When Cr2SnO6 in Aea2 is calculated with PBE+U, the magnetic moment is 0.44 μB per atom.

When MnFe$_2$CoPd$_2$ in P2/m is calculated with PBE, the magnetic moment is 1.98 μB per atom.

When NaCrO$_2$ (sodium chromite) in C2/m (uniaxial strain ∥ [001]: +3%) is calculated with PBEsol, the magnetic moment is 0.00 μB per atom.

When FeCoNi in I4mm is calculated with PBEsol, the magnetic moment is 1.58 μB per atom. When Fe0.3333Co0.3333Ni0.3333 (alloy, Fm-3m) is measured, the saturation moment per atom is 1.7 μB (5 K, SQUID magnetometry).